First-principles data

In the lab, unstrained Ca2In (Pnma) shows a volume of 32.53 Å³/atom (diffraction).
Task: estimate the PET-OMAD-S (machine-learned potential) result for Ca2In [Pnma] (under biaxial strain of -1% in the (001) plane).
Answer: volume per atom 30.3 Å³/atom